First-principles data

We ran LDA on Ti3Co2PtGeSi2 [Amm2, No. 38] (remark: doubtful: it includes the strain energy of another functional's geometry) and found that its E_form is -0.9 eV per atom.

We ran PBEsol on the (110) surface plane of Ag2Cu2Al intermetallic [I4mm, No. 107] (8.4-Å-thick slab) and found that its electronic DOS in a window of about ±0.2 eV centered on the Fermi energy is 0.377 states/eV per atom.

When a thin film exposing the (001) face of TiSi2 (titanium silicide) (~7 Å thick, outermost Si replaced by Mo) is calculated with r²SCAN, the vacuum work function is 4.8 eV.

When the (11-20) surface plane of PdTeSe [P3m1, No. 156] (9.7-Å-thick slab) is calculated with PBEsol, the electronic DOS in a window of about ±0.2 eV centered on the Fermi energy is 0.319 states/eV per atom.

We ran PBE on a thin film exposing the (111) face of YIn3 intermetallic (approximately 10 Å thick) and found that its calculated VBM–CBM gap is 0.0 eV.

We ran r²SCAN on the (100) surface plane of SrAuSi3 (strontium gold silicide) [I4mm, No. 107] (4.5-Å-thick slab) and found that its vacuum work function is 4.1 eV.

When W3MoSe3S3Te2 [Pm, No. 6] is calculated with PET-OMat-S+D3(BJ) (machine-learned potential), the E_form is -0.6 eV per atom.

When the (010) surface plane of In2AlP2Sb [Imm2, No. 44] (6.4-Å-thick slab) is calculated with r²SCAN, the E_vac − E_CBM is 4.7 eV.

We ran LDA on a two-dimensional crystal of I-Cu2WS4 [I-42m, No. 121] (2-layer slab) and found that its IP is 5.9 eV.

When ZnCdSn2O6 (zinc cadmium tin oxide) [R3, No. 146] is calculated with r²SCAN, the calculated largest gap near EF is 1.907 eV and the calculated E_LUMO − E_HOMO is 1.907 eV.

We ran HSE06@PBE on a two-dimensional crystal of InTe (indium telluride) [P63/mmc, No. 194] (3-layer slab) and found that its calculated VBM–CBM gap is 1.1 eV. In the lab, InTe (P63/mmc) shows a band gap of 1.8 eV (film, 2 layers, scanning tunnelling spectroscopy).

When Bi replacing Te (site 2 of 2) in Ba2GeSe2Te2 [P21/m, No. 11] (1 out of 8) is calculated with PBEsol, the cell length a is 7.349 Å, the b-axis length is 7.159 Å, the length of lattice vector c is 9.259 Å, the average distance from the dopant site to its nearest neighbor is 2.682 Å and the ΔV/V (per-atom volumes) is 0.274 %.

When neutral antisite N on the C sublattice (next to 4 Hf and 2 Ti) in Hf7TiC4N4 [Pmm2, No. 25] (relative to the pure elements, supercell of 32 atoms) is calculated with PBE, the defect formation enthalpy ΔHf is -1.4 eV.

We ran B3LYP on the (100) surface plane of Sr2ZrTiO6 (strontium zirconium titanium oxide) [I4/m, No. 87] (11.2-Å-thick slab) and found that its IP is 7.3 eV.

We ran PET-OMAD-S (machine-learned potential) on the (11-20) surface plane of Ge3Si [P3m1, No. 156] (H-capped slab of thickness 12.0 Å) and found that its surface energy referenced to the bulk and molecular H2 is 0.273 J/m2.

When the (001) surface of Co [Fm-3m] (13.8 Å film) is calculated with PBEsol, the total magnetic moment per atom is 1.7 Bohr magnetons per atom.

We ran HSE06 on HgZn3S4 (mercury zinc sulfide) [P-4m2, No. 115] (biaxially strained by +1.2% in the ordered crystal's own (001) plane) and found that its calculated largest gap near EF is 2.302 eV and its calculated E_LUMO − E_HOMO is 2.302 eV.

When the (110) surface plane of InBi intermetallic [F-43m, No. 216] (4.8-Å-thick slab) is calculated with RPBE, the E_vac − E_CBM is 3.5 eV.

We ran r²SCAN on the (11-20) surface plane of TaMoCN [P-6m2, No. 187] (5.4-Å-thick slab) and found that its vacuum work function is 3.9 eV.

We ran SevenNet-0 (machine-learned potential) on the (110) surface plane of L21 Co2FeAl (4.0-Å-thick slab) and found that its specific surface energy is 2.4 J/m2.

When the (10-10) surface plane of Na2ThF6 (sodium thorium fluoride) [P-62m, No. 189] (10.4-Å-thick slab) is calculated with HSE06, the calculated Eg (direct) is 8.652 eV.

When Hg replacing B in wurtzite BN (1 out of 18) is calculated with PBEsol, the total spin magnetic moment of the cell is 1 μB and the maximum local spin moment is 0.121 μB.

When a two-dimensional crystal of MgSn3O4 (magnesium tin oxide) [I4mm, No. 107] (2-layer slab) is calculated with rev-vdW-DF2 (remark: doubtful), the E_vac − E_CBM is 3.6 eV.

When the (11-20) surface plane of NaYAsBr [R3m, No. 160] (4.1-Å-thick slab) is calculated with LDA, the specific surface energy is 0.7 J/m2.

We ran LDA+U on Co replacing Bi (site 1 of 5) in Bi5SbSe3Te3 [P3m1, No. 156] (with 6.67% cobalt) (remark: doubtful) and found that its calculated E_LUMO − E_HOMO is 0.000 eV.

When the (010) surface plane of HfTiSi4 (hafnium titanium silicide) [Amm2, No. 38] (5.4-Å-thick slab) is calculated with PBEsol, the electronic DOS in a window of about ±0.2 eV centered on the Fermi energy is 0.829 states/eV per atom.

When Cr replacing W in WMoS2Se2 [P3m1, No. 156] (1 out of 4) is calculated with PBEsol (remark: doubtful: it includes the strain energy of another functional's geometry), the substitutional energy is 0.4 eV.

We ran WC on FeNi intermetallic [Pm-3m, No. 221] and found that its atomic volume is 11 Å³/atom. As measured, FeNi (P4/mmm) has a volume of 11.49 Å³/atom (diffraction).

We ran PBE+D3(BJ) on a two-dimensional crystal of W2S3Se [P2/m, No. 10] (1 monolayer) (remark: doubtful) and found that its IP is 5.3 eV.

We ran PBE on the (110) surface of TiSnS4 [Imma] (5.0 Å film) and found that its IP is 5.9 eV.

When Bi replacing Ti in B1 TiC (1 out of 16) is calculated with PBE (remark: doubtful: it includes the strain energy of another functional's geometry), the substitutional energy is 9.1 eV.

When Hf4ZrC5 [R-3m] is calculated with PBE, the electronic DOS in a window of about ±0.4 eV centered on the Fermi energy is 0.147 states/eV per atom.